DFT results

| compound | symmetry | system | experiment | functional | remark | result |
|---|---|---|---|---|---|---|
| Al₂As₂GaSb | I4̄m2, No. 119 | pressure: 6 GPa | - | RS-DDH | - | calculated Eg (direct) 1.784 eV |
| Lu₂O₅Zr | C2/c, No. 15 | - | - | HSE06 | - | calculated Eg (direct) 6.024 eV |
| stibnite (antimony trisulfide) | - | [001] axis strained by +2%, remaining dimensions unchanged | unstrained Sb2S3 (Pnma): smallest direct gap 1.72 eV (single crystal, optical absorption) | r2SCAN+rVV10 | - | calculated Eg (direct) 1.597 eV |
| 3R-MoSSe | R3m, No. 160 | pressure: 4 GPa | - | r2SCAN+rVV10 | - | calculated Eg (direct) 1.773 eV |
| KLi2F3 | Immm | - | - | GW (G₀W₀@HSE06) | - | calculated Eg (direct) 11.86 eV |
| Cs2Pb2O3 | R-3m | - | - | r2SCAN0 | - | calculated Eg (direct) 2.878 eV |
| ordered Ge₀.₅Si₀.₅C | R3m, No. 160 | pressure: 20 GPa | - | r2SCAN50 | - | calculated Eg (direct) 5.392 eV |
| 3C-aluminum nitride | - | [001] axis strained by +4.5%, remaining dimensions unchanged | AlN (F-43m): smallest direct gap 5.93 eV (film, spectroscopic ellipsometry) | evGW@r2SCAN | - | calculated Eg (direct) 6.225 eV |
| ordered MgSnP₁.₅As₀.₅ | C2, No. 5 | (001)-plane biaxial strain: +0.75% | - | HSE06 | - | calculated Eg (direct) 1.851 eV; strain energy per atom 0.894 meV per atom; average in-plane normal stress (+ tensile, − compressive) 0.744 GPa |
| AlNaSe₂ | C2, No. 5 | - | - | HSE06 | - | calculated Eg (direct) 3.778 eV |
| ordered Mg₀.₇₅Zn₀.₂₅O | P4/mmm, No. 123 | - | - | HSE12 | - | calculated Eg (direct) 5.886 eV |
| ordered Ga₀.₅Al₀.₅Sb | R3m, No. 160 | - | - | WC | - | calculated Eg (direct) 0.313 eV |
| CdZn3SSe3 | P3m1 | on the lattice of MgZn3SSe3 | - | HSE06 | - | calculated Eg (direct) 1.993 eV |
| Cd₄Hg₃S₆Se | R3m, No. 160 | - | - | r2SCAN+SOC | doubtful: the gap is so narrow that the bands may be crossed or inverted | calculated Eg (direct) 0.075 eV |
| AgAuK₆O₂ | P6̄m2, No. 187 | - | - | HSE06 | - | calculated Eg (direct) 1.907 eV |
| AlCdInTe₄ | I4̄, No. 82 | constrained to the ZnInAlTe₄ lattice | - | HISS+SOC | - | calculated Eg (direct) 2.135 eV |